HSEsol gives tetragonal Ca2SbCl (I41/amd) a computed lowest direct bandgap of 1.59 eV, a computed E_gap with SO coupling of 1.56 eV, a density of 3.41 g/cc and an E_hull (compound itself excluded from the hull) of 79 meV atom⁻¹.
HSE06 gives KLiZn2P2 (P-3m1) a computed lowest direct bandgap of 2.24 eV.
HSE06 predicts that Ba3BiAs (Pnma) has a computed lowest direct bandgap of 1.15 eV.
HSE06 gives triclinic Cs3SbS2F4 (P-1) a computed lowest direct bandgap of 2.55 eV.
HSE06 predicts that monoclinic ordered Mg0.8Cd0.2S (C2/m) has a computed lowest direct bandgap of 3.20 eV.
PBE gives NiSi3P4 (Pmn21) a computed lowest direct bandgap of 0.48 eV.
r²SCAN+U gives tetragonal Ba2FeIF6 (P4/mmm) a computed lowest direct bandgap of 1.96 eV.
r²SCAN predicts that Li7Zn5Sc3S13 (P3m1) has a computed lowest direct bandgap of 1.35 eV.
HSE06 predicts that tetragonal LuCrO4 (I41/a) has a computed lowest direct bandgap of 2.64 eV.
HSE06 gives K-dawsonite (KAl(CO3)(OH)2) a computed lowest direct bandgap of 7.02 eV, a density of 2.45 g/cc and an E_hull (compound itself excluded from the hull) of -14 meV atom⁻¹.
HSE06 gives rhombohedral Pb5I2F8 (R3m) a computed lowest direct bandgap of 4.27 eV.
r²SCAN+rVV10 predicts that HgAu2(CN)4 (C222) has a computed lowest direct bandgap of 1.64 eV.
HSE06 predicts that Ni2Zr3S6 (R3) has a computed lowest direct bandgap of 1.34 eV.
HSEsol gives tetragonal CsSn2Cl5 (I4/mcm) a computed lowest direct bandgap of 3.83 eV, a computed E_gap with SO coupling of 3.70 eV, a density of 3.77 g/cc and an E_hull (compound itself excluded from the hull) of -16 meV atom⁻¹.
HSE06 gives Bi3SbF12 (Pm) a computed lowest direct bandgap of 6.06 eV.
HSE06 gives tetragonal LuAsO4 (I41/amd) a computed lowest direct bandgap of 5.95 eV.
r²SCAN gives tetragonal Na2CdF4 (I-42d) a computed lowest direct bandgap of 5.15 eV.
HSE06 gives demartinite (K2SiF6) (P63mc) a computed lowest direct bandgap of 9.63 eV, a density of 2.80 g/cc and an E_hull (compound itself excluded from the hull) of -59 meV atom⁻¹. When K2SiF6 (Fm-3m) is measured, the optical gap is 9.6 eV (powder, 7.3 K, exciton peak in synchrotron VUV luminescence excitation spectrum). When K2SiF6 (hieratite, Fm-3m) is measured, the density is 2.665 g/cm³.
r²SCAN gives rhombohedral Li2CaMgF6 (R-3) a computed lowest direct bandgap of 8.17 eV.
HSE06 predicts that RbMgHfF7 (Cmcm) has a computed lowest direct bandgap of 9.16 eV.
r²SCANh predicts that orthorhombic LaRhO3 (Pnma) has a computed lowest direct bandgap of 1.73 eV and a density of 7.75 g/cc. Measurements on LaRhO3 (Pnma) find a band gap of 1.6 eV (perovskite, approximate value) and a density of 7.866 g/cm³ (perovskite, from unit-cell volume).
HSE06 predicts that rhombohedral ordered Na0.5Li0.5ErTe2 (R-3m) (remark: 4f levels left out) has a computed lowest direct bandgap of 2.72 eV.
r²SCAN gives trigonal BiMnRuO6 (P-31c) a computed lowest direct bandgap of 1.00 eV.
HSEsol predicts that KAgS (P-6m2) has a computed lowest direct bandgap of 1.26 eV, a density of 4.05 g/cc and an E_hull (compound itself excluded from the hull) of 21 meV atom⁻¹.
HSEsol gives rhombohedral Rb2LaIBr4 (R-3m) a computed lowest direct bandgap of 4.53 eV, a density of 4.02 g/cc and an E_hull (compound itself excluded from the hull) of 41 meV atom⁻¹.
HSEsol predicts that defect chalcopyrite HgGa2Te4 (I-4) has a computed lowest direct bandgap of 1.50 eV, a computed E_gap with SO coupling of 1.19 eV, a density of 6.45 g/cc and an E_hull (compound itself excluded from the hull) of -21 meV atom⁻¹. Experiment gives HgGa2Te4 (I-4) a density of 6.481 g/cm³ (tetragonal defect chalcopyrite type, X-ray density).
HSE06 gives monoclinic Rb4AuCl5 (C2/m) a computed lowest direct bandgap of 5.34 eV.
HSE06 predicts that orthorhombic LuScO3 (Pnma) has a computed lowest direct bandgap of 6.52 eV.
r²SCAN0 gives MgSiF6 (R-3) a computed lowest direct bandgap of 11.91 eV, a density of 3.11 g/cc and an E_hull (compound itself excluded from the hull) of -72 meV atom⁻¹.
r²SCAN gives trigonal KY2FeS5 (P3m1) a computed lowest direct bandgap of 0.92 eV.
HSE06 gives Cu2As2Te3I2 (P-3m1) a computed lowest direct bandgap of 1.00 eV.
HSE06 gives cubic Li3VS4 (P-43m) a computed lowest direct bandgap of 3.27 eV.